When GaAl6PAs6 (Cm) is calculated with PET-MAD-S 1.6 (machine-learned potential), the bulk modulus is 69 GPa.
In experiments on Rh (Fm-3m), the bulk modulus is 270.4 GPa (298 K, isothermal). When face-centered cubic rhodium metal is calculated with SevenNet-l3i5 (machine-learned potential), the bulk modulus is 269 GPa.
In experiments on MnH2O2 (CdI2-type layered hydroxide, P-3m1), the bulk modulus is 37 GPa (high-pressure powder XRD). We ran DFT (LDA) on trigonal MnH2O2 (P-3m1) (on the lattice of MgH2O2) and found that its bulk modulus is 101 GPa.
When monoclinic Co2Ni2SiGe3 (Pm) is calculated with SevenNet-l3i5 (machine-learned potential), the bulk modulus is 161 GPa.
Experimentally, unstrained TiC (cubic, Fm-3m) has a bulk modulus of 242 GPa (polycrystal, 293 K). When cubic TiC (titanium carbide) (Fm-3m) (on the lattice of HfC) is calculated with DFT (PBEsol), the bulk modulus is 100 GPa.
We ran PET-OMAD-S (machine-learned potential) on trigonal Pb5Ge7 (P3) and found that its bulk modulus is 43 GPa.
Experiment gives RhSb3 (Im-3) a bulk modulus of 95 GPa (skutterudite). When cubic RhSb3 (rhodium triantimonide) (Im-3) is calculated with SevenNet-0 (machine-learned potential), the bulk modulus is 88 GPa.
When AlMoCo4 (F-43m) is calculated with EAM (force field), the bulk modulus is 143 GPa.
We ran MACE-MPA-0 (machine-learned potential) on TlCaCl3 (Pm-3m) (on the lattice of CsCaCl3) and found that its bulk modulus is 20 GPa.
We ran DFT (LDA) on tetragonal ScGaN2 (P4/mmm) (on the lattice of ScInN2) and found that its bulk modulus is 118 GPa.
Experimentally, AgLa (Pm-3m) has a bulk modulus of 48.9 GPa (270 K, from measured elastic constants). When CsCl-type AgLa is calculated with DFT (PBE), the bulk modulus is 51 GPa.
We ran MACE-MPA-0 (machine-learned potential) on rhombohedral Cu2InAlO4 (R-3m) and found that its bulk modulus is 130 GPa.
As measured, Sn3N4 (Fd-3m) has a bulk modulus of 158 GPa (powder, high-pressure X-ray diffraction in argon). We ran SevenNet-l3i5 (machine-learned potential) on Sn3N4 (P31c) and found that its bulk modulus is 107 GPa.
Measurements on Cu (Fm-3m) find a bulk modulus of 142 GPa (0 K). We ran BLYP on cubic Cu (copper) (Fm-3m) (remark: doubtful) and found that its bulk modulus is 117 GPa.
When monoclinic Co3Pt2 (C2/m) is calculated with MACE-MPA-0 (machine-learned potential), the bulk modulus is 234 GPa.
In experiments on PbZrO3 (Pbam), the bulk modulus is 102 GPa. When cubic PbZrO3 (Pm-3m) is calculated with PET-OMat-S (machine-learned potential), the bulk modulus is 155 GPa.